First-principles data

Q: What does r2SCAN+U+rVV10 give for MnBO3 in R-3?
A: The mean atomic volume is 9.1 Å^3/atom.

Q: What does r2SCAN+D4 give for BiAsBr5Cl in No. 2?
A: The crystal density is 4.41 g/cm³ and the energy above the convex hull of competing phases is 29 meV atom⁻¹.

Task: estimate the r2SCAN meta-GGA result for Ta5Sb4 in No. 87.
Answer: mean atomic volume 21.1 Å^3/atom
Experiment gives it a volume of 20.62 Å³/atom (293 K, diffraction).

Task: estimate the r2SCAN meta-GGA result for PdTc(SO4)3 in No. 148.
Answer: ΔE_f -1.27 eV atom⁻¹

Q: What does r2SCAN meta-GGA give for Ba2TaN3 in No. 36?
A: The ΔE_f is -1.29 eV atom⁻¹.

Task: estimate the DFT (PBEsol) result for ScBeCF in No. 166.
Answer: crystal density 3.30 g/cm³

Q: What does r2SCAN+rVV10 give for TlInCl2 in No. 2?
A: The ΔE_f is -1.11 eV atom⁻¹.

Task: estimate the r2SCAN meta-GGA result for CuSiAsSe in No. 31.
Answer: theoretical band gap 0.33 eV